compound & symmetry & case & theory & remark & result & experiment \\
\hline
FeCo2Ni & C2/m & +3% uniaxial strain along [010] & DFT (PBE) & - & lattice constant a 8.275 Å; lattice constant b 2.570 Å; lattice constant c 4.321 Å; density 8.547 g/cm³; mean distance to the nearest neighbour 2.491 Å; shortest distance from Ni to its first shell of neighbours 2.487 Å & - \\
FeO & F-43m & on the lattice of FeN & DFT (LDA) & - & density of states within about 0.2 eV of the Fermi level 0.878 states/eV per atom; mean Fermi velocity 2.982 10⁵ m/s; largest spin moment on one atom 0.230 μB & FeO (Fm-3m): ordered moment = 4.03 μB (for Fe, for the composition Fe₀.₉₉O, at 8 K, by neutron diffraction, on a powder) \\
Cu$_2$YLaSb$_4$ & P4mm, no. 99 & -2.4% axial strain in the [100] direction & MACE-MPA-0 (machine-learned potential) & - & volume 24.0 Å³/atom & - \\
Cu$_6$SbAsS$_8$ & Pm, no. 6 & - & PET-OMAD-S (machine-learned potential) & - & lowest optical phonon at the zone centre (negative if imaginary) 52.57 cm⁻¹ & - \\
Mo$_2$TiSi$_2$C$_5$ & R3m, no. 160 & +4.5% axial strain in the [1$\bar{1}$00] direction & DFT (PBE) & - & mean transverse strain -1.202 % & - \\
rhombohedral cesium germanium chloride & - & +1.5% (0001) biaxial strain, out-of-plane dimension fixed & GW (G0W0@LDA) & - & calculated smallest direct gap 3.973 eV & - \\
VTaK$_2$O$_6$ & Amm2, no. 38 & -0.75% equibiaxial strain in (001) & DFT (PBEsol) & - & longest distance from K to its first shell of neighbours 2.844 Å; strain normal to the (001) plane 0.537 % & - \\
Nb$_4$CN$_3$ & P$\bar{3}$m1, no. 164 & +1.5% axial strain in the [0001] direction & DFT (PBE) & - & density of states within about 0.2 eV of the Fermi level 0.350 states/eV per atom & - \\
ZnCdTe$_2$ & P$\bar{4}$m2, no. 115 & -1.2% equibiaxial strain in (110) & DFT (r2SCAN) & - & hole mass (harmonic mean over directions) 0.215 m_e; energy relative to the unstrained cell 1.516 meV/atom; mean in-plane stress, positive in tension -0.648 GPa & - \\
HoFe3Si7 & R-3c, no. 167 & - & DFT (PBE) & - & lattice constant a 7.341 Å; lattice constant c 19.13 Å & - \\
Ga$_2$In$_2$AsSb$_3$ & Cm, no. 8 & +1% equibiaxial strain in (001) & DFT (PBEsol) & - & energy relative to the unstrained cell 1.520 meV/atom; mean in-plane stress, positive in tension 0.795 GPa & - \\
lanthanum tantalate & Cmc2$_1$, no. 36 & +0.5% equibiaxial strain in (001) & DFT (LDA) & doubtful & hole mass (harmonic mean over directions) 2.341 m_e & - \\